{"formula": "LaYAl4", "sg": "#216", "xc": "r2SCAN meta-GGA", "E_f [eV per atom]": -0.5}
{"formula": "cubic zirconium trialuminide", "xc": "r2SCAN meta-GGA", "E_f [eV per atom]": -0.5, "experimental value": "ZrAl3 (I4/mmm): formation enthalpy = -196 kJ/mol (Knudsen effusion)"}
{"formula": "orthorhombic lanthanum titanium trioxide", "sg": "#62", "xc": "r2SCAN+U", "E_f [eV per atom]": -3.6}
{"formula": "Ta4Ga2C", "sg": "#55", "xc": "r2SCAN meta-GGA", "E_f [eV per atom]": -0.4}
{"formula": "PbSnS2", "sg": "#11", "xc": "r2SCAN+rVV10", "E_f [eV per atom]": -0.6}
{"formula": "CdBeSe2", "sg": "I-42d", "xc": "r2SCAN meta-GGA", "E_f [eV per atom]": -0.8}
{"formula": "Sc5SbSe4", "sg": "#71", "xc": "DFT (PBEsol)", "E_f [eV per atom]": -1.5}
{"formula": "Hg2GeSe4", "sg": "I-4", "xc": "r2SCAN+rVV10", "E_f [eV per atom]": -0.3}
{"formula": "EuIr2Si2", "sg": "#139", "xc": "r2SCAN meta-GGA", "E_f [eV per atom]": -1.1}
{"formula": "Rh4Ge3As", "sg": "#6", "xc": "r2SCAN meta-GGA", "E_f [eV per atom]": -0.6}
{"formula": "TiNb5C6", "sg": "#12", "xc": "r2SCAN meta-GGA", "E_f [eV per atom]": -0.7}
{"formula": "lutetium carbodiimide (Lu2(CN2)3)", "sg": "#155", "xc": "r2SCAN+rVV10", "E_f [eV per atom]": -0.9}
{"formula": "InSn2Br5", "sg": "#140", "xc": "r2SCAN+rVV10", "E_f [eV per atom]": -0.8}
{"formula": "CsPd4Sb12", "sg": "#204", "xc": "r2SCAN meta-GGA", "E_f [eV per atom]": -0.3}
{"formula": "HfVO4", "sg": "#13", "xc": "r2SCANh", "E_f [eV per atom]": -3.3}
{"formula": "AlPO4", "sg": "I-4", "xc": "r2SCAN meta-GGA", "E_f [eV per atom]": -2.9, "experimental value": "AlPO4 (berlinite, P3121): formation enthalpy = -1733.4 kJ/mol (298.15 K)"}